Simulation summary

DFT (r2SCAN) run on ZrS2 (zirconium(IV) sulfide) (Fm-3m) (remark: doubtful: the gap is so narrow that the bands may be crossed or inverted) finished: computed minimum vertical band gap = 0.220 eV
HSE06@PBE run on Al2Ga2P3As (Pm), -0.8% uniaxial strain along [100] finished: computed minimum vertical band gap = 2.111 eV
LAK run on In4BP5 (Cm), +2% biaxial strain in the (001) plane finished: computed minimum vertical band gap = 1.147 eV
DFT-PBEsol run on ordered In0.375Sc0.625N (P3m1), on the lattice of In3Ga5N8 finished: computed minimum vertical band gap = 1.200 eV
B3LYP run on YTlOSe (Pmm2) finished: computed minimum vertical band gap = 2.508 eV
HSE06@PBE run on ordered GaP0.5As0.5 (P3m1), +2.4% biaxial strain in the (0001) plane, other dimensions held finished: computed minimum vertical band gap = 1.260 eV [experiment: GaP0.5As0.5 (alloy, F-43m): smallest direct gap 2.04 eV (polycrystal, 1e+17 carriers per cm³, 300 K, electroreflectance)]
DFT (r2SCAN) run on La2YLuO6 (P3m1), -1% biaxial strain in the (0001) plane finished: computed minimum vertical band gap = 3.992 eV
HSE06@PBE run on ordered In0.75Ga0.25P (P-43m) finished: computed minimum vertical band gap = 1.606 eV [experiment: In0.75Ga0.25P (P63mc): band gap 1.6 eV (nanostructure, 10 K, photoluminescence assigned to band-to-band emission)]
HSE06@PBE run on K2PNO6 (Pm) finished: computed minimum vertical band gap = 5.170 eV
HSE06@PBE run on Li2BiCl5 (I4/m) finished: computed minimum vertical band gap = 3.055 eV
rev-vdW-DF2 run on BVO4 (Cmmm) finished: computed minimum vertical band gap = 0.169 eV
DFT (LDA) run on ordered ZnS0.75Se0.25 (Pm), +1.5% uniaxial strain along [001] finished: computed minimum vertical band gap = 1.516 eV
HSE06@PBE run on GaS (gallium monosulfide) (R-3m) finished: computed minimum vertical band gap = 2.352 eV [experiment: GaS (3-layer polytype, R-3m): band gap 2.55 eV (film, room-temperature photoluminescence)]
DFT (r2SCAN) run on AgTlTe (Pnma) finished: computed minimum vertical band gap = 0.985 eV
DFT (r2SCAN) run on Pb2ZrTiO6 (Fm-3m) finished: computed minimum vertical band gap = 2.902 eV
HSE03 run on LiBiO3 (R-3c), on the lattice of LiNbO3 finished: computed minimum vertical band gap = 2.307 eV [experiment: unstrained LiBiO3 (Pccn): optical gap 1.8 eV (diffuse reflectance)]
DFT-PBE run on MgSnO2 (Pm) finished: computed minimum vertical band gap = 2.077 eV
HSE06@PBE run on BaPbSn2O6 (P4/mmm) finished: computed minimum vertical band gap = 3.636 eV
HSE06@PBE run on Cd5ZnSe6 (R3) finished: computed minimum vertical band gap = 1.528 eV
hybrid DFT (HSE06) run on ordered W0.5Mo0.5O2 (P-6m2), +1% uniaxial strain along [1-100], other dimensions held finished: computed minimum vertical band gap = 2.001 eV
HSE06@PBE run on beta-HGaO2 (Pmn21), -1% biaxial strain in the (001) plane finished: computed minimum vertical band gap = 5.288 eV [experiment: HGaO2 (α, Pnma): optical gap 5.27 eV (direct allowed transition, sol-gel dip-coated film on quartz, UV-VIS absorption)]
HSE06@PBE run on In3AlGa2P6 (P31m), +2% biaxial strain in the (0001) plane finished: computed minimum vertical band gap = 1.540 eV
DFT-PBEsol run on GaVC2 (P3m1), -2.25% uniaxial strain along [0001] finished: computed minimum vertical band gap = 1.141 eV
r2SCAN+rVV10 run on ordered Mo0.25W0.75S2 (Imm2) finished: computed minimum vertical band gap = 1.657 eV [experiment: Mo0.25W0.75S2 (alloy, P63/mmc): optical gap 1.9 eV (1 layer, reflectance contrast at room temperature)]
DFT-PBEsol run on MnSbS2Br (C2/m), spins alternating (001) planes finished: computed minimum vertical band gap = 0.609 eV
DFT-PBEsol run on SnSi6C7 (R3m), -2.4% uniaxial strain along [0001] finished: computed minimum vertical band gap = 2.062 eV
DFT (r2SCAN) run on Be3ZnO4 (Amm2), +2.25% uniaxial strain along [010] finished: computed minimum vertical band gap = 4.045 eV
HSE06@PBE run on Mg2Zn3O5 (Imm2) finished: computed minimum vertical band gap = 3.229 eV [experiment: Zn0.6Mg0.4O (alloy, wurtzite, P63mc): optical gap 4.35 eV (film, 298 K, approximate, excitonic absorption edge, barrier layers, optical transmittance)]
HSE06@PBE run on Li6ZnO4 (P42/nmc), +1.5% biaxial strain in the (001) plane finished: computed minimum vertical band gap = 5.155 eV
PBE0 run on anatase titania, at 4.5 GPa finished: computed minimum vertical band gap = 4.692 eV [experiment: TiO2 (anatase, I41/amd) at ambient pressure: smallest direct gap 3.5 eV]
HSE06@PBE run on InGa4AlP6 (P3m1) finished: computed minimum vertical band gap = 1.804 eV
DFT-PBEsol run on MgTe (magnesium telluride) (P6422) finished: computed minimum vertical band gap = 1.673 eV [experiment: MgTe (F-43m): band gap 3.67 eV (2 K)]